First-principles data

[DFT-PBEsol] tetragonal LaOF: lowest optical phonon frequency at Γ (imaginary shown as negative) = 124.5 cm-1
[DFT-HSE06] Ba₄CdO₅ (I4/m): formation energy = -2.2 eV/atom
[DFT-r2SCAN] Hf₈NiPd (P4/mmm), +2% uniaxial strain along [110]: mean strain normal to the load axis = -0.745 %
[DFT-r2SCAN] W₆PtAl (Pm3̄): volume = 16 Å^3/atom
[DFT-HSE06] In2Al2PAs3 (Cmm2), +3% biaxial strain in the (001) plane: volume = 25 Å^3/atom
[DFT-r2SCAN] Ag₆ZnGa (P6̄m2), at 9 GPa (remark: doubtful: the k-mesh, or the interpolation on it, may be too coarse): electronic density of states near the Fermi level (within about 0.2 eV) = 0.263 states/eV per atom
[DFT-PBEsol] Li₂SiSO₆ (R3) (remark: without LO-TO splitting): highest-frequency Γ mode without LO–TO splitting = 884 cm-1
[r2SCAN+D3(BJ)] GeSnS₂Te₂ (P3̄m1): density = 5.466 g/cc, average nearest-neighbour interatomic distance = 2.683 angstrom, lattice parameter a = 3.750 angstrom, length of lattice vector c = 12.74 angstrom, average distance from the Ge site to its 6 nearest neighbors = 2.766 angstrom
[DFT-PBEsol] Mg₄ZnSe₅ (R3m): calculated bandgap energy = 1.9 eV
[MACE-MPA-0 (machine-learned potential)] CdGeTeO₆ (P3̄1m): B_0 = 52 GPa
[DFT-PBEsol] YSiGe (P-6m2), P-6m2 order with 33% unlike pairs: volume = 20 Å^3/atom
[mBJ] MgZnNa4Si2Se8 (Amm2) (remark: doubtful): hole conductivity effective mass (directional harmonic mean) = 1.281 mₑ
[DFT-r2SCAN] Mg₅NiIn (P4/mmm): volume = 20 Å^3/atom
[SG4] Cs₂KRhF₆ (Fm3̄m): formation energy = -2.3 eV/atom
[DFT-r2SCAN] Nb₂MoRu (Fm3̄m): B_0 = 240 GPa
[rVV10] NbSe₂ (Fmm2): volume = 23 Å^3/atom; vs experiment: NbSe2 (P-6m2): volume 21.56 Å³/atom (diffraction)
[vdW-DF-cx] Mg₅Lu (P4/mmm): spectral reflectance at 589 nm = 78.77 %, real refractive index (589 nm) = 1.777, extinction coefficient at 589 nm = 5.077, real refractive index (193 nm) = 0.333, extinction coefficient at 193 nm = 1.408
[r2SCAN+D3(BJ)] TiZnGa (P6₃/mmc): volume = 15 Å^3/atom
[r2SCAN-L] MnF₃ (C2/c), spins up-up-down-down: highest spin moment of any atom = 3.647 μ_B, ΔE vs. the calculation with initially parallel spins = 79.51 meV per Mn atom; vs experiment: MnF3 (monoclinic, C2/c): ordered moment 4 μB (for Mn, 4.2 K)
[DFT (LDA)] Ge₂BiO₃ (C2/m): electronic density of states near the Fermi level (within about 0.4 eV) = 0.201 states/eV per atom
[PBEsol+SOC] Heusler NbCo₂Al, at 2 GPa: electronic density of states near the Fermi level (within about 0.2 eV) = 0.398 states/eV per atom, highest spin moment of any atom = 0.985 μ_B, maximum absolute site-resolved orbital moment m_orb = 0.034 μ_B; vs experiment: NbCo2Al (Fm-3m) at ambient pressure: ordered moment 0.67 μB (for Co)
[DFT-PBEsol] Hf₄C₂AsS (P6̄m2): electronic density of states near the Fermi level (within about 0.2 eV) = 0.331 states/eV per atom
[SG4] Al₂Te₃ (I4₁md), +3.6% uniaxial strain along [110]: calculated E_g^dir = 1.649 eV; vs experiment: unstrained Al2Te3 (wurtzite, P63mc): optical gap 2.2 eV (300 K)
[r2SCAN+D3(BJ)] Ca₂Al₂Te₅ (P3̄m1): formation energy = -1.1 eV/atom